Simulation summary

| formula | space group | system | measured | method | remark | computed band-gap energy [eV] |
|---|---|---|---|---|---|---|
| (001)-oriented InNY2 surface | Cmcm, no. 63 | 12.0 Å thick | - | HSE06 | - | 0.00 |
| O14PbSrTi6 | Pm, no. 6 | - | - | evGW0@PBEsol | - | 4.37 |
| S4Se4Sn3Ta | Pm, no. 6 | sheet, 2-layer | - | N12 | - | 0.00 |
| AlBa3Bi4Sc | Cm, no. 8 | - | - | HSE06 | - | 0.47 |
| (11-20)-oriented C3TaVW surface | P3m1, no. 156 | 4.6 Å thick | - | r2SCAN | - | 0.00 |
| CoAuIn | P3m1 | - | - | r2SCAN | - | 0.00 |
| Mn3P | Cmcm | (001) surface, 5.2 Å film | bulk Mn3P (I-4): band gap 0 eV (a metal, no gap) | r2SCAN | not the ground state | 0.00 |
| Se4Sn3 | C2/m, no. 12 | - | - | MS-B86bl | - | 0.00 |
| MgMn2Rh3 | P4/mmm, no. 123 | - | - | LDA | - | 0.00 |
| (001)-oriented trinickel phosphide surface | Cmcm, no. 63 | 6.6 Å thick | bulk Ni3P (I-4): band gap 0 eV (a metal, no gap) | r2SCAN+rVV10 | - | 0.00 |
| (100)-oriented CuGe2Hf surface | P4/nmm, no. 129 | 7.5 Å thick | bulk CuGe2Hf (P4/nmm): band gap 0 eV (a metal, no gap) | r2SCAN+SOC | - | 0.00 |
| (001)-oriented Al2O5V surface | Cmcm, no. 63 | 14.3 Å thick | - | HSE06 | doubtful | 1.78 |
| (110)-oriented CuLa3 surface | P4/mmm, no. 123 | 5.1 Å thick | - | HSE06 | - | 0.00 |
| HgMgTe4Zn2 | Fmm2, no. 42 | - | - | HSE06 | - | 1.80 |
| NbCoTe2 | P3m1 | sheet, 1 layer | - | LAK | - | 0.51 |
| (110)-oriented CaGaScZn surface | F-43m, no. 216 | 7.3 Å thick | - | PBEsol | - | 0.00 |